Computed values

r2SCAN run on Y3Ni13B2 (space group P6/mmm) finished: atomic volume = 12.5 A^3/atom
HSE06 run on scheelite-type KIO4 finished: atomic volume = 17.9 A^3/atom; vs experiment: volume 17.49 Å³/atom (diffraction)
r2SCAN run on orthorhombic CsKAuP (space group Ama2) finished: atomic volume = 32.1 A^3/atom
r2SCAN run on orthorhombic Pr2SnS5 (space group Pbam) finished: atomic volume = 22.4 A^3/atom; vs experiment: volume 21.63 Å³/atom (293 K, diffraction)
r²SCAN+D4 run on orthorhombic ordered Bi2Se1.5S1.5 (space group Pmc2_1) finished: atomic volume = 26.8 A^3/atom
r2SCAN run on tetragonal Na3CaZnFe3O8 (space group P-4) finished: atomic volume = 13.5 A^3/atom
r2SCAN run on tetragonal ordered Mg0.8Cd0.2Ag (space group P4/mmm) finished: atomic volume = 18.1 A^3/atom
r²SCAN+rVV10 run on orthorhombic TeI2 (space group Pnma) finished: atomic volume = 42.1 A^3/atom